Computed values

formula  symmetry  case  measured  theory  cell volume per atom [Å³/atom]
ordered Ta₀.₅Nb₀.₅Mo  Pm  -  -  DFT (LDA)  16
Zn5S3Te2  C2  -3% uniaxial strain along [010]  -  PET-OMat-S (machine-learned potential)  23
CaTlInBr2Cl2  Cm  -  -  DFT-PBEsol  31
CdAl₂Se₄ (cadmium aluminum selenide)  I4̄2m  -  CdAl2Se4 (I-4): volume = 25.20 Å³/atom (diffraction)  DFT-HSE06  26